Q: What does vdW-DF-cx give for Y3Sc2Al3O12 (No. 230)?
A: The unit cell dimension a is 12.317 Å.
When it is measured, a = 12.271 Å (diffraction).

Q: What does r2SCAN+D4 give for Mn3O4 (No. 141)?
A: The unit cell dimension a is 5.735 Å and the c-axis lattice parameter is 9.442 Å.
In the lab, it shows a = 5.75, c = 9.42 Å (tetragonal).

Q: What does r2SCAN give for ZnCr2Se4 (No. 227)?
A: The unit cell dimension a is 10.539 Å.
In the lab, ZnCr2Se4 (Fd-3m) shows a = 10.44 Å (spinel).

Task: estimate the BLYP result for ThOS (No. 129).
Answer: unit cell dimension a 4.033 Å and c-axis lattice parameter 6.913 Å
When ThOS (P4/nmm) is measured, a = 3.963, c = 6.746 Å (diffraction).

Task: estimate the PBE+U result for Li2WO4 (R-3).
Answer: unit cell dimension a 14.557 Å and c-axis lattice parameter 9.698 Å
In experiments on Li2WO4 (R-3), a = 14.361, c = 9.602 Å (phenakite type, single crystal, X-ray diffraction).

Q: What does r2SCAN give for chalcopyrite LiGaTe2?
A: The unit cell dimension a is 6.375 Å and the c-axis lattice parameter is 11.852 Å.
In the lab, LiGaTe2 (I-42d) shows a = 6.338, c = 11.701 Å (chalcopyrite, 300 K, powder XRD).

Task: estimate the rVV10 result for cyanospinel K2Cd(CN)4.
Answer: unit cell dimension a 12.800 Å
Experimentally, it has a = 12.84 Å (spinel).

Q: What does r2SCAN+D3 give for Au (Fm-3m)?
A: The unit cell dimension a is 4.099 Å.
Experiment gives it a = 4.078 Å (fcc, 298 K).

Task: estimate the MS2 result for scheelite-type BaMoO4 (I41/a).
Answer: unit cell dimension a 5.609 Å and c-axis lattice parameter 12.753 Å
Experimentally, it has a = 5.58, c = 12.82 Å (tetragonal).

Task: estimate the r2SCANh result for RuGa2 (No. 70).
Answer: unit cell dimension a 4.709 Å, lattice constant b 8.156 Å and c-axis lattice parameter 8.663 Å
In experiments on it, a = 8.19, c = 8.712 Å (orthorhombic TiSi2 type, ceramic, powder XRD, on the paper's own axes).

Task: estimate the PBEsol result for CsCl-type TmAu (Pm-3m).
Answer: unit cell dimension a 3.496 Å
When it is measured, a = 3.52 Å (diffraction).

Task: estimate the B3LYP result for fluorite EuF2.
Answer: unit cell dimension a 5.899 Å
When EuF2 (Fm-3m) is measured, a = 5.796 Å (fluorite type).

Task: estimate the rev-vdW-DF2 result for rhombohedral TiF3 (No. 167).
Answer: unit cell dimension a 5.551 Å and c-axis lattice parameter 13.598 Å
Experimentally, it has a = 5.426, c = 13.634 Å (VF3 type).

Q: What does r2SCAN+rVV10 give for K2EuSiSe5 (No. 14)?
A: The unit cell dimension a is 11.621 Å, the lattice constant b is 9.776 Å, the c-axis lattice parameter is 8.822 Å and the lattice angle β is 91.28 degrees.

Q: What does r2SCAN0 give for NaSb (No. 14)?
A: The unit cell dimension a is 6.786 Å, the lattice constant b is 6.298 Å, the c-axis lattice parameter is 12.450 Å and the lattice angle β is 117.49 degrees.
Experimentally, it has a = 6.8, b = 6.34, c = 12.48 Å (experimental cell quoted from Crystal Structures 1, on the paper's own axes).

Task: estimate the B3LYP result for triclinic Ag2Mo2O7 (remark: it relaxed far from the starting structure).
Answer: unit cell dimension a 6.104 Å, lattice constant b 8.139 Å, c-axis lattice parameter 7.761 Å, unit cell angle ∠(b, c) 115.52 degrees, lattice angle β 91.10 degrees and unit cell angle ∠(a, b) 100.96 degrees
Experimentally, it has a = 6.091, b = 7.459, c = 7.667 Å (single crystal, 150 K, single-crystal XRD, on the paper's own axes).

Task: estimate the HSEsol result for A-type Pr2O3 (P-3m1).
Answer: unit cell dimension a 3.859 Å and c-axis lattice parameter 6.008 Å
As measured, Pr2O3 (P-3m1) has a = 3.86, c = 6.01 Å (D5_2 type).

Task: estimate the revTPSS result for La5Ge3 (P63/mcm).
Answer: unit cell dimension a 8.984 Å and c-axis lattice parameter 6.794 Å
Experiment gives La5Ge3 (P63/mcm) a = 8.958, c = 6.795 Å (Mn5Si3 type, x-ray diffraction).

Task: estimate the vdW-DF2 result for Pd3Pb (No. 221).
Answer: unit cell dimension a 4.279 Å
Measurements on Pd3Pb (Pm-3m) find a = 4.035 Å (L1_2).

Q: What does vdW-DF3-opt2 give for orthorhombic Sb2Se3 (Pnma)?
A: The unit cell dimension a is 11.856 Å, the lattice constant b is 4.022 Å and the c-axis lattice parameter is 11.460 Å.
As measured, Sb2Se3 (Pnma) has a = 11.77, b = 3.962, c = 11.62 Å (diffraction, on the paper's own axes).

Task: estimate the rev-vdW-DF2 result for defect chalcopyrite HgGa2S4.
Answer: unit cell dimension a 5.558 Å and c-axis lattice parameter 10.301 Å
In the lab, it shows a = 5.49 Å.

Task: estimate the AM05 result for CsTmCdTe3 (No. 63).
Answer: unit cell dimension a 4.442 Å, lattice constant b 17.219 Å and c-axis lattice parameter 11.605 Å
Experiment gives it a = 4.457, b = 16.824, c = 11.696 Å (293 K, diffraction, on the paper's own axes).

Q: What does r2SCANh give for NaCl-type HoN?
A: The unit cell dimension a is 4.846 Å.
As measured, it has a = 4.87 Å.

Q: What does revPBE give for SnP2S6 (No. 146) (remark: it relaxed far from the starting structure)?
A: The unit cell dimension a is 6.237 Å and the c-axis lattice parameter is 27.221 Å.
As measured, it has a = 5.999, c = 19.424 Å (layered rhombohedral R3, hexagonal setting).

Q: What does vdW-DF2 give for corundum-type V2O3 (R-3c)?
A: The unit cell dimension a is 5.027 Å and the c-axis lattice parameter is 14.406 Å.
As measured, it has a = 4.95, c = 14 Å (corundum).

Task: estimate the SCAN result for MgCr2O4 (Cmcm).
Answer: unit cell dimension a 2.836 Å, lattice constant b 9.462 Å and c-axis lattice parameter 9.657 Å
As measured, it has a = 2.851, b = 9.489, c = 9.679 Å (powder, X-ray diffraction, on the paper's own axes).

Task: estimate the optB88-vdW result for Ni2Mo3O8 (P63mc).
Answer: unit cell dimension a 5.763 Å and c-axis lattice parameter 9.926 Å
Experimentally, it has a = 5.757, c = 9.88 Å (300 K, powder diffraction).

Task: estimate the LAK result for tetragonal WSi2.
Answer: unit cell dimension a 3.224 Å and c-axis lattice parameter 7.824 Å
In the lab, WSi2 (I4/mmm) shows a = 3.212, c = 7.88 Å (tetragonal).

Task: estimate the optB86b-vdW result for spessartine (Mn3Al2Si3O12).
Answer: unit cell dimension a 11.657 Å
When Mn3Al2Si3O12 (Ia-3d) is measured, a = 11.63 Å (293 K, diffraction).

Task: estimate the PBE0 result for defect chalcopyrite CdGa2S4 (I-4).
Answer: unit cell dimension a 5.604 Å and c-axis lattice parameter 10.258 Å
In experiments on it, a = 5.577, c = 10.08 Å (defect chalcopyrite, 298 K).

Q: What does rev-vdW-DF2 give for spinel Fe2GeO4?
A: The unit cell dimension a is 8.399 Å.
Experimentally, it has a = 8.408 Å (spinel, X-ray powder diffraction).

Q: What does MS2 give for C14 YOs2 (No. 194)?
A: The unit cell dimension a is 5.257 Å and the c-axis lattice parameter is 8.817 Å.
Experiment gives it a = 5.307, c = 8.79 Å (hexagonal Laves C14, MgZn2-type, 300 K, powder XRD).